Calculated properties

DFT-LDA predicts that Ga2SeS (P3m1, #156) (+3% uniaxial deformation along [1-100]) has a theoretical energy band gap of 0.60 eV.
HSEsol predicts that SiGe3O8 (C2/m) has a theoretical energy band gap of 3.68 eV.
optB86b-vdW gives Ta3WO8 (Cmmm, #65) a theoretical energy band gap of 0.00 eV.
B3LYP predicts that ZrTiSe4 (P21/m, #11) has a theoretical energy band gap of 1.56 eV.
HSE06 hybrid DFT predicts that aluminum nitride (+1.5% shear deformation between [0001] and [1-100]) has a theoretical energy band gap of 5.69 eV. Measurements on unstrained AlN (hexagonal, P63mc) find a band gap of 6.0 eV.
HSE06 hybrid DFT predicts that In2AlAs2Sb (P3m1, #156) ((0001) in-plane biaxial strain of -2.4%) has a theoretical energy band gap of 0.00 eV.
GGA-PBE gives ZrTi6N7 (R-3m) a theoretical energy band gap of 0.00 eV.
r2SCAN meta-GGA gives cubic perovskite BiAlO3 (Pm-3m, #221) a theoretical energy band gap of 2.05 eV.
r2SCAN+D3(BJ) predicts that Mg2CaHgO4 (R3m, #160) (at p = 15 GPa) has a theoretical energy band gap of 1.92 eV.
HSE06@PBE gives SiGe (Pm, #6) (+0.8% uniaxial deformation along [010]) a theoretical energy band gap of 0.79 eV. When Si0.5Ge0.5 (alloy, amorphous) is measured, the optical gap is 1.43 eV (film, hydrogenated a-Si,Ge:H, about 50 at.% Ge, magnetron sputtered, Tauc plot).
GLLB-SC predicts that Ga3AlO6 (Cm, #8) (-3.6% uniaxial deformation along [010]) has a theoretical energy band gap of 5.01 eV. Measurements on Al0.5Ga1.5O3 (alloy, monoclinic beta, C2/m) find a band gap of 5.15 eV (film, XPS energy loss onset).
HSEsol gives In3GaP4 (P-43m, #215) (lattice fixed to that of In3GaAs4) a theoretical energy band gap of 0.57 eV. Measurements on In0.75Ga0.25P (P63mc) find a band gap of 1.6 eV (nanostructure, 10 K, photoluminescence assigned to band-to-band emission).
HSE06@PBE predicts that Bi2InGaO6 (P-6m2, #187) (lattice fixed to that of Lu2InGaO6) has a theoretical energy band gap of 2.16 eV.
GGA-PBE predicts that zirconium nitride (P63/mmc, #194) ((10-10) in-plane biaxial strain of +1.5%) has a theoretical energy band gap of 0.00 eV. When unstrained ZrN (NaCl type, Fm-3m) is measured, the band gap is 0 eV (a metal, no gap).
DFT-LDA gives strontium peroxide (I4/mmm, #139) a theoretical energy band gap of 2.70 eV.
PBE0@PBE gives alpha-quartz silica ((0001) in-plane biaxial strain of -1%) a theoretical energy band gap of 8.35 eV. Experimentally, unstrained SiO2 (quartz, P3121) has a band gap of 9.0 eV (approximate).